Calculated properties

1. Cs2Ca2H2Cl3F [Fmmm]: r²SCAN cell volume per atom 25.5 Å3/atom
2. HfZr3N4 [P4/mmm]: GGA-PBEsol cell volume per atom 11.7 Å3/atom
3. Ti6V6Cr2Cu [Fmmm]: r²SCAN (remark: doubtful) cell volume per atom 14.7 Å3/atom
4. calcium zirconate (CaZrO3) [I4/mcm]: r²SCAN cell volume per atom 13.2 Å3/atom [lab value: CaZrO3 (Pm-3m): volume 12.99 Å³/atom (diffraction)]
5. WRhPt [I4mm]: SevenNet-l3i5 (machine-learned potential) cell volume per atom 15.4 Å3/atom
6. MgHgF2 [R-3m]: r²SCAN cell volume per atom 17.1 Å3/atom
7. Nb4Co3 [P6/mmm]: LDA cell volume per atom 13.9 Å3/atom
8. Pt3Ag2Cu2 [C2/m]: r²SCAN cell volume per atom 14.8 Å3/atom
9. CsNaTlSb [R3m]: r²SCAN cell volume per atom 39.8 Å3/atom
10. CmO [Fm-3m]: TM (remark: not the ground state) cell volume per atom 14.9 Å3/atom
11. Mn2Ga2Se5 [P-3m1]: r2SCAN+rVV10 (remark: not the ground state) cell volume per atom 23.0 Å3/atom
12. CSn3 [Pmmn]: r²SCAN cell volume per atom 24.8 Å3/atom